Computed values

According to r2SCANh, CuAgB₂H₈ (P3m1, trigonal) (in the NaAgB₂H₈ lattice) has a calculated band gap of 3.4 eV. At the hybrid DFT (HSE06) level, InScAl₂N₄ (P3m1, trigonal) (at p = 6 GPa) shows a calculated Eg^dir of 2.782 eV. According to DFT (PBEsol), YInAlP₃ (I4mm, tetragonal) has a calculated band gap of 0.0 eV. In the lab, unstrained Nb3Ir (Pm-3n) shows a volume of 16.92 Å³/atom (diffraction). At the DFT (PBEsol) level, Nb3Ir (Pm-3n) (+1.2% biaxial strain in the (001) plane) shows a volume of 17 Å^3/atom. According to MACE-MPA-0 (machine-learned potential), Sc2GaP3 (P-6m2) has a volume of 19 Å^3/atom. At the PET-OMat-S (machine-learned potential) level, LiLaPbP2 (Pmmm) (-2.25% biaxial strain in the (001) plane, other dimensions held) shows an E_strained − E_unstrained of 11.23 meV/atom and a mean in-plane stress (negative in compression) of -3.781 GPa. At the GLLB-SC level, Ge₄S₂SeTe (Pm, monoclinic) (+2% (001) biaxial strain, out-of-plane dimension fixed) shows a CBM effective mass of 0.27 m₀. At the PET-OMat-S (machine-learned potential) level, Pt₂NCl (P4̄m2, tetragonal) (ε_biax = -1.6% in the (001) plane) (remark: without LO-TO splitting) shows a highest optical phonon frequency at Γ of 715 cm⁻¹. According to DFT (r2SCAN), a sheet of SnO (+3% uniaxial strain along the shortest lattice vector, other dimensions fixed) has a mean nearest-neighbour (NN) spacing of 2.231 Å, an out-of-plane distance between the outermost atoms of 2.318 Å, a minimum first-shell distance around O of 2.231 Å and a maximum distance from O to its first-shell neighbors of 2.250 Å. At the PET-OMat-S (machine-learned potential) level, CaLaAl8 (Cmmm) shows a volume of 21 Å^3/atom. According to rev-vdW-DF2, Sr₂AlNbO₆ (P4/mmm, tetragonal) has a calculated band gap of 0.5 eV. According to DFT (PBEsol), KLiTa₂O₆ (C2, monoclinic) (ε_biax = -1% in the (010) plane) has an a-axis length of 5.216 Å, a b of 9.601 Å, a c-axis length of 5.427 Å, a ρ_calc of 6.159 g/cc, a mean nearest-neighbour (NN) spacing of 2.027 Å and a minimum first-shell distance around K of 2.583 Å. At the rSCAN level, TiHf2NbO8 (Cmm2) shows a net magnetic moment μ of 0.1 μ_B/atom. At the rSCAN level, Nb₄TiC₂N₃ (P6̄m2, hexagonal) shows a DOS within ~0.2 eV of EF of 0.477 states/eV per atom, a spin polarization ratio near the Fermi energy of 13.67 % and a largest atomic spin magnetic moment of 0.148 Bohr magnetons. According to DFT (PBE), ZrWN₂ (P6̄, hexagonal) (ε_biax = -1.5% in the (101̄0) plane) has a DOS within ~0.4 eV of EF of 0.158 states/eV per atom, an E_strained − E_unstrained of 9.428 meV/atom and a mean in-plane stress (negative in compression) of -8.472 GPa. At the DFT (PBEsol) level, NbW₂MoSi₈ (Cmmm, orthorhombic) (remark: doubtful: the average over energy may be far from the value at the Fermi level itself, and can even change the other way) shows a DOS within ~0.4 eV of EF of 0.235 states/eV per atom. At the DFT (PBEsol) level, NiAu (P4/mmm, tetragonal) (opposite spins on successive (001) layers) shows a net magnetic moment μ of 0.1 μ_B/atom. At the AM05 level, HfSiC₂ (P3m1, trigonal) shows a CBM effective mass of 0.81 m₀. According to PBE+D3(BJ), ZrSiTe (P4/nmm, tetragonal) (remark: without LO-TO splitting) has a highest optical phonon frequency at Γ of 338 cm⁻¹. At the revTPSS level, Ta2Mo3C5 (P-6m2) (remark: doubtful: it includes the strain energy of another functional's geometry) shows a ΔEf of -0.3 eV per atom. When Cu (Fm-3m) is measured, the density is 8.93 g/cm³ (wire). At the DFT (PBEsol) level, 9R Cu shows a ρ_calc of 9.294 g/cc, a mean nearest-neighbour (NN) spacing of 2.518 Å, an a-axis length of 2.525 Å, a c-axis length of 18.50 Å and an average Cu-site bond length (12 nearest neighbors) of 2.523 Å. According to DFT (r2SCAN), In₃AlN₂As₂ (Cmm2, orthorhombic) (in the In₃AlN₂P₂ lattice) has a calculated band gap of 0.0 eV. According to DFT (PBE), La₂GaAlO₆ (R3̄, rhombohedral) has a lowest zone-center optical phonon frequency (negative if imaginary) of 10.83 cm⁻¹. According to DFT (PBE), LiAg₂Cd (Fm3̄m, cubic) has a volume of 18 Å^3/atom. According to PBE+D3, PbZn₃Se₂Te₂ (Cm, monoclinic) (ε_biax = -1.2% in the (010) plane) has a volume of 29 Å^3/atom. At the MACE-MPA-0 (machine-learned potential) level, Sr2ZrSnO6 (I4/m) (-0.75% biaxial strain in the (100) plane) shows an E_strained − E_unstrained of 1.431 meV/atom and a mean in-plane stress (negative in compression) of -2.208 GPa. According to revPBE, Mg₂HfZrO₆ (P4/mmm, tetragonal) has a calculated Eg^dir of 1.220 eV. According to DFT (PBE), ScGa₂AlN₄ (Cmm2, orthorhombic) (remark: doubtful) has a CBM effective mass of 0.44 m₀. At the AM05 level, Co₅Ni₃Ge₄ (Pmm2, orthorhombic) shows a calculated band gap of 0.0 eV. According to PBE0, Al₃PAs₂ (P3m1, trigonal) ([112̄0] axis strained uniaxially by -3%) has a calculated band gap of 2.5 eV. According to DFT (PBEsol), Sc₃Al₂InN₆ (P31m, trigonal) has a lowest zone-center optical phonon frequency (negative if imaginary) of 145.4 cm⁻¹, an average ε∞ of 6.308, a static refractive index n(0) averaged over directions of 2.511 and a ne − no of 0.038. At the SevenNet-l3i5 (machine-learned potential) level, DyLaNi2C4 (Amm2) shows a lowest zone-center optical phonon frequency (negative if imaginary) of 79.75 cm⁻¹.